Computed values

r2SCAN+rVV10 gives W2Ni3Si (space group P63/mmc) (-1.5% uniaxial strain along [0001]) a volume of 12 Å³ per atom.
PET-OMAD-S (machine-learned potential) gives HfTa3Si4 (space group No. 25) a volume of 16 Å³ per atom.
PBEsol gives SnO2 (tin dioxide) (space group No. 152) a volume of 17 Å³ per atom. Measurements on SnO2 (P42/mnm) find a volume of 11.92 Å³/atom (diffraction).
GW (G0W0 from PBE) gives LiCaSb (space group No. 129) (+3% biaxial strain in the (001) plane, other dimensions held) a calculated band gap of 1.8 eV.
GFN1-xTB (tight binding) predicts that ordered In0.75Ga0.25N (space group No. 6) (+1% biaxial strain in the (001) plane) has a volume of 16 Å³ per atom.
r2SCAN+D3(BJ) predicts that As2S3 (arsenic trisulfide) (space group No. 12) has a density of 3.764 g/cm³, a mean distance to the nearest neighbour of 2.313 Å, a lattice constant a of 13.38 Å, a lattice constant b of 3.554 Å, a lattice constant c of 9.175 Å and a β of the conventional cell of 95.82 °. In the lab, As2S3 (auripigment (orpiment), P21/c) shows a density of 3.49 g/cm³.
vdW-DF2 gives HfSn3Se8 (space group No. 65) a density of states within about 0.4 eV of the Fermi level of 0.351 states/eV per atom.
r2SCAN gives CoNiAl2 (space group P4/mmm) a density of states within about 0.2 eV of the Fermi level of 0.522 states/eV per atom and a mean Fermi velocity of 3.974 10⁵ m/s.
PBE+D3(BJ) gives Al2SSe2 (space group No. 156) (at 3 GPa) (remark: doubtful: the result may have an error that comes from the set-up or the analysis) a mean distance from the Al site to its first shell of neighbours of 2.470 Å.
PBE gives Mg3Hf3Tl2 (space group No. 38) (remark: doubtful: it includes the strain energy of another functional's geometry) a formation energy of 0.1 eV per atom.
PBE gives ordered Rb0.6Na0.4Br (space group No. 139) (+4.5% biaxial strain in the (001) plane, other dimensions held) a hole mass (harmonic mean over directions) of 2.041 m_e, an energy relative to the unstrained cell of 13.30 meV/atom and a mean in-plane stress, positive in tension of 1.087 GPa.
HSE06@PBE gives InGaO3 (space group No. 155) (+3% biaxial strain in the (10-10) plane, other dimensions held) a calculated band gap of 2.7 eV. In the lab, unstrained InGaO3 (β-Ga2O3 type, C2/m) shows a band gap of 3.3 eV (approximate).
PBE+U gives a sheet of ordered W0.5Mo0.5Te2 a mean in-plane Young's modulus of the sheet of 78.65 N/m.
WC predicts that Sr2ZrMnO6 (space group No. 123) (remark: not the ground state) has a largest spin moment on one atom of 2.730 μB.
LDA gives δ-hafnium nitride (-1.5% biaxial strain in the (001) plane) a density of states within about 0.2 eV of the Fermi level of 0.284 states/eV per atom, a mean Fermi velocity of 11.41 10⁵ m/s, an energy relative to the unstrained cell of 12.90 meV/atom and a mean in-plane stress, positive in tension of -12.70 GPa.
PBEsol gives ordered NbAs0.25P0.75 (space group No. 25) (+1.5% uniaxial strain along [010]) a volume of 16 Å³ per atom.